Simulation summary

PET-OMat-S (machine-learned potential) gives MgAl2GeN4 [I-42m] a heat of formation of -1.01 eV/atom.

PBEsol predicts that the Ta-Ni compound TaNi₅ [No. 216] (remark: without LO-TO splitting) has a highest Γ-point phonon frequency of 467 cm^-1.

PBEsol gives NaHg2GaS4 [I-42m] an effective mass of electrons of 0.12 m0.

r2SCAN+rVV10 predicts that Sc₂Se₂Te [No. 166] has a lowest zone-centre optic mode frequency (negative when imaginary) of 63.96 cm^-1.

PBEsol predicts that Cs₂GeCl₅Br [No. 107] ([110] axis strained uniaxially by +1.6%) has a strain energy Es of 0.304 meV per atom and a stress along the uniaxial loading direction (positive for tension) of 0.202 GPa.

HISS predicts that CaThF6 [Fm-3m] has an effective mass of electrons of 0.67 m0.

SOGGA gives ordered ScTe₀.₅Se₁.₅ [No. 1] a mean atomic volume of 24.3 Å³ per atom.

WC gives ordered PbS₀.₂₅Se₀.₅Te₀.₂₅ [No. 99] a theoretical direct gap Eg,dir of 0.441 eV.

SG4 gives GaAl₄N₂P₃ [No. 119] (biaxially strained by +1.6% in the (001) plane) a lowest zone-centre optic mode frequency (negative when imaginary) of 86.82 cm^-1.

SevenNet-l3i5 (machine-learned potential) predicts that CsCO₃ [No. 167] has a K0 of 13 GPa.

LDA gives Y₂Se₂S [No. 2] a theoretical band gap of 1.10 eV.

PBEsol predicts that ordered MgGe₀.₅Si₀.₅As₂ [No. 82] (remark: without LO-TO splitting) has a highest Γ-point phonon frequency of 381 cm^-1.

HSE06 predicts that the tin indium nitride Sn₃InN [No. 221] (remark: without LO-TO splitting) has a highest Γ-point phonon frequency of 101 cm^-1.

LDA+SOC predicts that the strontium copper aluminum silicide SrCuAlSi₂ [No. 119] has a N(E) within ~0.2 eV of EF of 0.263 states/eV per atom.

HSE06 gives the copper vanadium oxide Cu₃V₂O₈ [No. 2] a theoretical band gap of 2.92 eV. In the lab, it shows a band gap of 2.18 eV (powder, diffuse reflectance).

LDA predicts that the potassium lutetium sulfide KLuS₂ [No. 166] has a theoretical direct gap Eg,dir of 2.785 eV.